When Ag2In2GeSe6 (Cc) is measured, the volume is 25.76 Å³/atom (diffraction). At the r2SCAN0 level, Ag2In2GeSe6 [Cc] shows an average volume per atom of 26.7 Å³ per atom.
At the vdW-DF2 level, B2 HfRh shows a Rh spin moment of 0.00 μ_B.
Measurements on Cd (P63/mmc) find a bulk modulus of 48.8 GPa (hexagonal, single crystal, 300 K, Reuss value from single-crystal elastic constants). According to HSE06, Reuss's bound, as under hydrostatic pressure, hcp Cd has a bulk modulus B of 45 GPa.
Experimentally, Cr2(SO4)3 (R-3) has a formation enthalpy of -2949.7 kJ/mol (298 K). According to LAK, Cr2(SO4)3 [R-3] has a formation energy of -1.79 eV per atom.
At the PBEsol level, ErCl3 [C2/m] (remark: 4f levels left out) shows a computed Eg^dir of 5.08 eV.
As measured, In2Te3 (F-43m) has a smallest direct gap of 1.14 eV (298 K). According to evGW0, In2Te3 [Imm2] (r2SCAN+rVV10 optimized structure) has a computed Eg^dir of 1.27 eV.
According to G₀W₀@r2SCAN, ErBiW2O9 [Pnma] (geometry: r2SCAN) (remark: 4f levels left out) has a computed Eg^dir of 4.90 eV.
At the rev-vdW-DF2 level, Na3VB6O13 [P2_12_12_1] shows a computed band gap of 3.39 eV.